Calculated properties

compound, symmetry, case, method, remark, result, expt.
4H-C, -, "ε_[0001] = -0.8%, uniaxial", PBEsol, -, lattice constant a 2.508 Å; lattice constant c 8.205 Å; density 3.570 g/cm³; mean distance to the nearest neighbour 1.531 Å; shortest distance from C to its first shell of neighbours 1.526 Å; longest distance from C to its first shell of neighbours 1.551 Å, "unstrained C (phase not stated): density = 3.5 g/cm³ (293 K, higher of two allotrope values)"
Sr11Eu3Sn3P12, No. 146, -, PBE+U, -, lattice constant a 12.81 Å; lattice constant c 17.16 Å, -
Sr3CoSi2O8, No. 15, -, PBE+U, -, lattice constant a 9.561 Å; lattice constant b 5.524 Å; lattice constant c 14.06 Å; β of the conventional cell 91.00 °, -
YScN2, No. 123, "ε_[110] = +0.8%, uniaxial", PBE, -, lattice constant a 3.358 Å; lattice constant c 4.712 Å; density 5.059 g/cm³; mean distance to the nearest neighbour 2.356 Å; shortest distance from Sc to its first shell of neighbours 2.356 Å; longest distance from Sc to its first shell of neighbours 2.386 Å, -
Fe5Co2Pt2Ni, No. 123, "ε_[110] = -1%, uniaxial", PBEsol, -, lattice constant a 2.654 Å; lattice constant c 16.89 Å; density 11.81 g/cm³; mean distance to the nearest neighbour 2.474 Å; shortest distance from Ni to its first shell of neighbours 2.477 Å; longest distance from Ni to its first shell of neighbours 2.654 Å, -
Pb3CdS4, No. 47, +2% isotropic strain within the (001) plane, r2SCAN, -, lattice constant a 4.193 Å; lattice constant b 6.006 Å; lattice constant c 8.164 Å; density 6.963 g/cm³; mean distance to the nearest neighbour 2.880 Å; shortest distance from Cd to its first shell of neighbours 2.799 Å, -
Ag2Cu3AuSn2, Pm, +1% biaxial strain in the (001) plane, LDA, -, lattice constant a 5.001 Å; lattice constant b 4.502 Å; lattice constant c 5.602 Å; density 11.07 g/cm³; mean distance to the nearest neighbour 2.719 Å; shortest distance from Cu to its first shell of neighbours 2.672 Å, -
H-LaBO3, P21/m, -2% uniaxial strain along [001], PBE, -, lattice constant a 4.209 Å; lattice constant b 5.131 Å; lattice constant c 6.300 Å; density 5.065 g/cm³; mean distance to the nearest neighbour 1.585 Å; shortest distance from O to its first shell of neighbours 1.381 Å, "LaBO3 (P21/m): a = 6.348, b = 5.084, c = 4.186 Å (diffraction, on the paper's own axes); unstrained LaBO3 (high-temperature monoclinic, P21/m): density = 5.12 g/cm³ (X-ray density)"
Nb2Si3C5, No. 160, -, PBEsol, -, lattice constant a 3.167 Å; lattice constant c 40.55 Å; density 4.670 g/cm³; mean distance to the nearest neighbour 1.946 Å; shortest distance from Si to its first shell of neighbours 1.898 Å; longest distance from Si to its first shell of neighbours 1.926 Å, -
CuMnSe2, R-3m, -, PBE, -, lattice constant a 3.713 Å; lattice constant c 18.19 Å; density 6.341 g/cm³; mean distance to the nearest neighbour 2.625 Å, -
Mn11In4Sn, No. 10, -, PBE, -, lattice constant a 5.632 Å; lattice constant b 3.968 Å; lattice constant c 11.37 Å; β of the conventional cell 94.20 °, -
WMoO6, -, sheet, PBEsol, -, lattice constant a 3.702 Å; lattice constant b 3.807 Å; mean distance to the nearest neighbour 1.773 Å; height between the outermost atoms 6.314 Å, -
Pb3CdSe4, No. 166, -, PBEsol, -, lattice constant a 4.237 Å; lattice constant c 41.37 Å; density 8.134 g/cm³; mean distance to the nearest neighbour 2.967 Å, -
Zn2PCl, No. 156, -, PBE+D3(BJ), -, lattice constant a 3.960 Å; lattice constant c 6.513 Å; density 3.701 g/cm³; mean distance to the nearest neighbour 2.340 Å; shortest distance from Cl to its first shell of neighbours 2.554 Å; longest distance from Cl to its first shell of neighbours 2.554 Å, -
ZrTiSi2, P21/m, -, PBEsol, -, lattice constant a 5.139 Å; lattice constant b 3.697 Å; lattice constant c 6.735 Å; density 5.069 g/cm³; mean distance to the nearest neighbour 2.530 Å; β of the conventional cell 91.21 °, -
Cu2As2O7, No. 5, -1% isotropic strain within the (100) plane, PBE, not the ground state, lattice constant a 7.572 Å; lattice constant b 8.265 Å; lattice constant c 4.974 Å; density 4.486 g/cm³; mean distance to the nearest neighbour 1.743 Å; shortest distance from As to its first shell of neighbours 1.681 Å, unstrained Cu2As2O7 (monoclinic): density = 4.67 g/cm³